| crystal | symmetry | system | functional | remark | result | measured |
|---|---|---|---|---|---|---|
| tetragonal ordered Zr0.5Ti0.5S2 | P-4m2 | 4 GPa | PBEsol | - | lattice parameter along the a axis 4.223 Å; unit-cell edge length c 6.089 Å; density 4.087 g/cc; average nearest-neighbor distance 2.453 Å; minimum first-shell distance around Ti 2.419 Å; first-shell Ti bond distance (max.) 2.419 Å | - |
| hexagonal MgCu2HfO4 | P-6m2 | at the lattice parameters of MgCu2TiO4 | PBE | doubtful | density of states within about 0.2 eV of the Fermi energy 0.502 states/eV per atom | - |
| tetragonal MoAl2 | I41/amd | 4 GPa | MACE-MPA-0 (machine-learned potential) | - | cell volume per atom 14.7 Å3/atom | - |
| trigonal B2AsSb | P3m1 | - | WC | - | lowest optical phonon frequency at Γ (imaginary shown as negative) 104.6 1/cm | - |
| BaSrScNbO6 | P4/nmm | -3.6% uniaxial strain along [110] | PET-OMAD-S (machine-learned potential) | - | E_strain 17.53 meV/atom; uniaxial stress (tension positive) -12.15 GPa | - |
| monoclinic ordered Hf0.5Ti0.5O2 | P21/c | uniaxial ε_[100] = +2%, ε⊥ = 0 | r2SCANh | - | theoretical band-gap energy 3.43 eV | Hf0.5Ti0.5O2 (orthorhombic, Pbcn): optical gap = 3.42 eV (nanostructure, nanocrystalline sputtered film, allowed indirect transition, optical transmission) |
| Ga5AlN6 | Cm | - | PET-MAD-S 1.6 (machine-learned potential) | - | cell volume per atom 11.2 Å3/atom | - |
| MnNi4B2Si | I4/mcm | - | PBE | - | lattice parameter along the a axis 5.597 Å; unit-cell edge length c 9.970 Å | - |
| CrOI | - | sheet | PBE | not the ground state; doubtful: the gap is so narrow that the bands may be inverted | CBM effective mass 0.75 m_0 | - |
| InSbO2S2 | Cmmm | - | PBEsol+D3(BJ) | doubtful | density of states within about 0.2 eV of the Fermi energy 0.056 states/eV per atom | - |
| rhombohedral KO3Br | R3m | (0001) plane strained biaxially by -1% | PBE | - | strain along the (0001) plane normal 1.100 % | - |
| rhombohedral InGaO3 | R3c | - | PBE | without LO-TO splitting | highest-frequency Γ mode without LO–TO splitting 604 1/cm | - |
| α-Na2MoO4 | - | uniaxial ε_[001] = +1%, ε⊥ = 0 | PBEsol | doubtful: the result may have an error that comes from the set-up or the analysis | CBM effective mass 4.41 m_0 | - |
| CoTa2O6 | P42/mnm | +1.5% uniaxial strain along [100] | RPBE | - | theoretical band-gap energy 0.41 eV | unstrained CoTa2O6 (trirutile, P42/mnm): band gap = 3.22 eV (powder, UV-Vis diffuse reflectance) |
| cubic NiRu3Si8 | Pm-3m | - | PBEsol | - | cell volume per atom 14.3 Å3/atom | - |
| monoclinic HfWO5 | Pm | +2.25% [100] uniaxial strain | PET-OMAD-S (machine-learned potential) | - | E_strain 3.324 meV/atom; uniaxial stress (tension positive) 3.166 GPa | - |
| CsKCr4As4 | C2/m | at 2 GPa | PBE | - | first-shell As bond distance (max.) 2.486 Å; (V − V0)/V0 -3.562 % | - |
| trigonal WReSSe3 | P3m1 | - | r2SCAN+rVV10 | - | density of states within about 0.2 eV of the Fermi energy 0.395 states/eV per atom; DOS spin polarization near EF 70.81 %; maximum local spin moment 0.844 μB | - |
| HfZrTiSe6 | - | two-dimensional crystal | vdW-DF-cx | - | EA 5.39 eV | - |
| PtSe2 | - | two-dimensional crystal, ε_biax = +3% in plane | PET-MAD-S 1.6 (machine-learned potential) | - | E_strain 19.24 meV/atom; average in-plane stress σ2D (+ tensile, − compressive) 2.501 N/m | - |
| Zr2TiGeO8 | Cm | - | GLLB-SC | - | CBM effective mass 1.99 m_0 | - |
| hexagonal Sb | P63/mmc | - | r2SCAN | - | average vF 10.89 10⁵ m/s | - |
| ilmenite-type MnSnO3 | R-3 | -0.75% [1-100] uniaxial strain | LDA | - | magnetic moment 0.00 μB per atom | - |
| MgCeLuGe2 | Cmmm | - | r2SCAN | doubtful: it includes the strain energy of another functional's geometry | heat of formation -0.75 eV/atom | - |